With HSE06 hybrid DFT, we obtain for germanium dibromide [Cmce, no. 64] a calculated lowest direct bandgap of 2.98 eV and a calculated Eg^SOC of 2.82 eV.
Calculations on NaAgSiF6 [P312, no. 149] with r2SCAN meta-GGA yield a mean Na Bader volume of 9.9 Å³, a mean Ag Bader volume of 21.5 Å³, a mean Si Bader volume of 2.3 Å³ and a mean F Bader volume of 14.7 Å³.
With r2SCAN meta-GGA, we obtain for HfPTe [Immm] a per-atom electron population of the occupied Te(5p) states of 4.3 and an occupied Te 5p band centre relative to EF of -2.92 eV.
Calculations on Li3YSc2Te6 [C2/m, no. 12] with r²SCAN+rVV10 yield an a-axis hole effective mass of 0.33 m₀, a mh* along b of 0.33 m₀ and an effective mass of holes along c* of 1.8 m₀.
Calculations on Na2BeSiSe4 [I-4] with r2SCAN meta-GGA yield an atomic volume of 23 A^3/atom.
Calculations on ScPd2Al2 [C2/m, no. 12] with r2SCAN meta-GGA yield a color coordinate L* of 76, an a* of 0.00, a b* of 6 and a C* of 6.
Calculations on La5Sn3As [P63/mcm, no. 193] with r2SCAN meta-GGA yield a plasma frequency of 0.53 eV, an rms electron group velocity at EF of 2.03 ×10⁵ m/s, a resistivity–mean free path product (ρλ) of 376 ×10⁻¹⁶ Ω m², a plasma frequency along the direction where it is lowest of 0.46 eV, an ωp,max of 0.64 eV and a resistivity–mean free path product along the best axis of 275 ×10⁻¹⁶ Ω m².
Calculations on MnAl2SeS3 [P1, no. 1] with r2SCAN meta-GGA yield a mean Mn Bader volume of 14.4 Å³, a mean Al Bader volume of 5.5 Å³, a mean Se Bader volume of 35.9 Å³ and a mean S Bader volume of 32.4 Å³.
With r2SCAN meta-GGA, we obtain for MoRu3 [Pmm2, no. 25] a single-crystal elastic constant C44 of 167 GPa, a single-crystal elastic constant C55 of 158 GPa and a single-crystal elastic constant C66 of 174 GPa.
With r²SCAN+rVV10, we obtain for Cs2Sc2PaS6 [C2/m, no. 12] a site-resolved magnetic moment (Pa) of 0.88 μB.
With r²SCAN+U shifted to the HSE06 gap, we obtain for Ba2V5O8(PO4)4 [Cm, no. 8] a long-wavelength index of refraction of 1.93, a high-frequency dielectric constant ε∞ of 3.71, a refractive index at a wavelength of 589 nm of 1.95, an optical anisotropy Δn in the long-wavelength limit of 0.209, a birefringence value (Δn) at λ = 589 nm of 0.439 and a lowest photon energy with direct absorption coefficient α_dir ≥ 1 μm⁻¹ of 1.71 eV.
With r2SCAN meta-GGA, we obtain for MgZrTi2 [P4mm, no. 99] a ρ × λ (worst axis) of 28.0 ×10⁻¹⁶ Ω m².
With r²SCAN+rVV10, we obtain for CsCu2AuS2 [C2/m] an electron mass in a direction 15° away from the perpendicular to the b–c plane of 0.27 m₀, an electron effective mass along b of 0.48 m₀ and an electron effective mass at 15° from the c axis of 0.67 m₀.
With r2SCAN meta-GGA, we obtain for La2AgSi3 [Fmmm, no. 69] a reflectance dip wavelength of 440 nm and a dip reflectivity R_dip of 42 %.
Calculations on Mn4As3P [Pmm2, no. 25] with r2SCAN meta-GGA yield a ρ × λ (worst axis) of 14.6 ×10⁻¹⁶ Ω m² and a spin polarization P of the electric current of 47 %.
With r2SCAN meta-GGA, we obtain for Sr2Ag3Ga5 [Ibam, no. 72] a ρ × λ (worst axis) of 21.6 ×10⁻¹⁶ Ω m².
Calculations on SrSiN2 [Pna21] with r2SCAN meta-GGA yield a ΔEf of -1.3 eV per atom.
With HSE06 hybrid DFT, we obtain for Tl3La2HoSe6 [C2/m, no. 12] (remark: 4f levels left out) a calculated electronic band gap of 1.9 eV.
Calculations on ScNiZn3 [Pm-3m, no. 221] with r2SCAN meta-GGA yield a ΔEf of -0.4 eV per atom.
Calculations on Li2Cu3SbO8 [R-3, no. 148] with r2SCAN meta-GGA yield a valence-band hole effective mass within the ab plane of 3.3 m₀ and a hole eff. mass (c direction) of 3.5 m₀.
With r²SCAN+rVV10, we obtain for recoil-free γ-ray resonance absorption by tin-119 in Sn6PSe3S2 [C2/m, no. 12] a mean IS (vs. CaSnO3 or SnO2) of 3.46 mm/s.
With HSE06 hybrid DFT, we obtain for SrY2O4 [Fd-3m] a calculated lowest direct bandgap of 5.54 eV and a calculated Eg^SOC of 5.28 eV. Experiment gives SrY2O4 (Pnma) a band gap of 6.1 eV (vacuum-ultraviolet reflectance).
Calculations on ZrTaAl2 [Pnma, no. 62] with r2SCAN meta-GGA yield a color coordinate L* of 76, an a* of 1, a b* of 2 and a C* of 3.
Calculations on Cs4SnCl6 [R-3c, no. 167] with r²SCAN+rVV10 yield a ΔEf of -2.0 eV per atom.
Calculations on Cs3SrCr2Br9 [P-3m1, no. 164] with r²SCAN+U+rVV10 yield a density of states at the Fermi level of 0.076 per eV per atom.
Calculations on Na2ZrGe2O7 [P-1, no. 2] with r2SCAN meta-GGA yield an average Na Bader charge of 0.89 e, an average Zr Bader charge of 2.75 e, an average Ge Bader charge of 2.47 e and an average O Bader charge of -1.35 e.
With r2SCAN meta-GGA, we obtain for Ti3Nb2Pt [Cmmm] a calculated electronic band gap of 0.0 eV.
Calculations on Rh5Pt4 [I4/mmm, no. 139] with r2SCAN meta-GGA yield a bare intraband plasma frequency ħω_p of 7.31 eV, a smallest eigenvalue of the unscreened plasma frequency tensor of 7.20 eV, a localized surface plasmon resonance quality factor −ε1/ε2 at 633 nm of 1.0, an opaque-surface solar absorptance α_sol of 18 %, a light transmittance τv of a 10 nm layer of 12 % and a spectral width of the indefinite-permittivity range of 0.00 eV.
With r2SCAN meta-GGA, we obtain for La2NiIr4As3 [P-4m2, no. 115] an average La Bader charge of 1.62 e, an average Ni Bader charge of 0.10 e, an average Ir Bader charge of -0.76 e and an average As Bader charge of -0.10 e.
With r²SCAN+rVV10, we obtain for Tl3Bi3NpSe8 [R-3m, no. 166] a mn* parallel to the (001) plane of 0.40 m₀ and an electron effective mass along the c axis of 0.33 m₀.
Calculations on C10H8CoN8O2 [P-1, no. 2] with r²SCAN+rVV10 yield a bulk modulus B of 22 GPa.
Calculations on Mg3FeAl12Si4O24(BO3)4 [Pm] with r²SCAN+U yield an electric field gradient (EFG) Vzz at iron nuclei of 18.4 ×10²¹ V/m² and an EFG asymmetry (Fe) of 0.03.